Simulation summary

V3Mn2Al in P4/mmm by HSE06 => volume per atom 12 Å^3/atom
CuInTe2 in I-42d, -1.5% uniaxial strain along [001] by HSE06 => volume per atom 30 Å^3/atom [measured: unstrained CuInTe2 (I-42d): volume 29.33 Å³/atom (diffraction)]
Fe3RhSi4 in R3 by PBEsol => volume per atom 11 Å^3/atom
cinnabar-type HgSe in P3221 by r2SCAN+D3(BJ) => volume per atom 26 Å^3/atom [measured: HgSe (F-43m): volume 27.98 Å³/atom (diffraction)]
TiTa2W5 in Pm by HSE03 => volume per atom 16 Å^3/atom
Pd2Te3 in R-3m by PBEsol => volume per atom 23 Å^3/atom
InSnSe in R-3m by rev-vdW-DF2 => volume per atom 32 Å^3/atom
Na2MnSiSe4 in P-4, -0.5% biaxial strain in the (100) plane by PBEsol => volume per atom 25 Å^3/atom